Computed values

When SrRuO3 (Pnma) at ambient pressure is measured, the volume is 12.08 Å³/atom (diffraction). According to MACE-MPA-0 (machine-learned potential), cubic monostrontium ruthenate [Pm-3m, No. 221] (10 GPa) has a mean atomic volume of 12.0 Å^3/atom. According to GGA-PBE, ordered CsBa1.5Sr1.5 [R3m, No. 160] (uniaxial [0001] strain of +1%) has a mean atomic volume of 67.6 Å^3/atom. In experiments on unstrained AlN (P63mc), the volume is 10.43 Å³/atom (diffraction). At the GGA-PBEsol level, wurtzite AlN [P63mc] (-1% biaxial strain in the (0001) plane) shows a mean atomic volume of 10.3 Å^3/atom. At the TPSS level, zinc-blende GaSb [F-43m] shows a mean atomic volume of 29.4 Å^3/atom. In the lab, SnSe (Fm-3m) shows a volume of 27.27 Å³/atom (diffraction). According to GGA-PBEsol, rock-salt SnSe [Fm-3m] has a mean atomic volume of 26.3 Å^3/atom. According to PET-OMat-S (machine-learned potential), HfNbAs4 [Cm, No. 8] has a mean atomic volume of 19.4 Å^3/atom. Experiment gives BiI (C2/m) a volume of 39.31 Å³/atom (diffraction). At the LDA level, BiI (bismuth(I) iodide) [Fm-3m, No. 225] shows a mean atomic volume of 35.9 Å^3/atom. According to PET-MAD-S 1.6 (machine-learned potential), Pb2Zr2N3F3 [Pmmm] has a mean atomic volume of 15.1 Å^3/atom. According to rigid-ion Morse (force field), Mg2Zn3O5 [R3m] (at 2 GPa) has a mean atomic volume of 11.7 Å^3/atom. According to PBE+D4, Ga6P2AsSb3 [Pmm2, No. 25] has a mean atomic volume of 24.8 Å^3/atom. According to GGA-PBEsol, Ti2Ta2NbVC6 [Amm2, No. 38] has a mean atomic volume of 10.3 Å^3/atom. According to RPBE, Cs2TaVS6 [Fm-3m, No. 225] has a mean atomic volume of 23.8 Å^3/atom. At the LAK level, InSe (indium(II) selenide) [I4/mcm, No. 140] shows a mean atomic volume of 31.1 Å^3/atom. At the SevenNet-l3i5 (machine-learned potential) level, KLaZr2O6 [Amm2, No. 38] shows a mean atomic volume of 14.8 Å^3/atom. At the rev-vdW-DF2 level, WSSe [R3m, No. 160] shows a mean atomic volume of 19.4 Å^3/atom. According to PET-OMat-S (machine-learned potential), RbInBr4 [P21/c, No. 14] has a mean atomic volume of 37.1 Å^3/atom. According to SevenNet-l3i5 (machine-learned potential), TaWSi4 [C2/m, No. 12] (uniaxial [100] strain of -1.5%) has a mean atomic volume of 14.2 Å^3/atom. At the PET-OMAD-S+D3(BJ) (machine-learned potential) level, ordered Cd0.5Zn0.5Se [R3m, No. 160] shows a mean atomic volume of 24.4 Å^3/atom. At the MACE-MPA-0 (machine-learned potential) level, NbTi3O8 [Cm, No. 8] shows a mean atomic volume of 12.8 Å^3/atom. According to TPSS, K2ClBr [R-3m] has a mean atomic volume of 35.6 Å^3/atom. According to MACE-MPA-0 (machine-learned potential), Co2NiCu [R3m, No. 160] has a mean atomic volume of 11.2 Å^3/atom. Experiment gives Ga (Cmcm) a volume of 18.68 Å³/atom (257 K, diffraction). At the PET-OMat-S (machine-learned potential) level, Ga [Im-3m] shows a mean atomic volume of 19.3 Å^3/atom. According to GGA-PBEsol, Ni3GeSi2 [Pm, No. 6] (uniaxial [001] strain of -1%) has a mean atomic volume of 11.8 Å^3/atom. At the PBE+D3(BJ) level, Al3NAs2 [I-4m2, No. 119] shows a mean atomic volume of 17.9 Å^3/atom. At the GGA-PBE level, PtPb2 [I4/mcm] shows a mean atomic volume of 24.5 Å^3/atom. In experiments on ZrRu (Pm-3m) at ambient pressure, the volume is 17.16 Å³/atom (diffraction). At the MACE-MPA-0 (machine-learned potential) level, CsCl-type ZrRu (12 GPa) shows a mean atomic volume of 16.7 Å^3/atom. According to GGA-PBEsol, CoCu2Al3 [Fmm2, No. 42] (10 GPa) has a mean atomic volume of 12.4 Å^3/atom. At the PBEsol+D3 level, ordered Cd0.6Hg0.4S0.6Se0.4 [R3m, No. 160] (-1.5% (0001) biaxial strain) shows a mean atomic volume of 24.9 Å^3/atom. According to PBE+D3(BJ), LiLaBr4 [R-3m] has a mean atomic volume of 27.4 Å^3/atom. At the PET-OMat-S (machine-learned potential) level, TaSi5C5Sn [P3m1, No. 156] shows a mean atomic volume of 12.8 Å^3/atom. At the SevenNet-0 (machine-learned potential) level, Cd2Ge2N3I3 [R3, No. 146] shows a mean atomic volume of 26.1 Å^3/atom. As measured, unstrained SiO2 (P3121) has a volume of 12.56 Å³/atom (diffraction). At the BKS (force field) level, SiO2 (silicon(IV) oxide) [I41/amd, No. 141] (uniaxial [100] strain of -2.4%) shows a mean atomic volume of 8.1 Å^3/atom.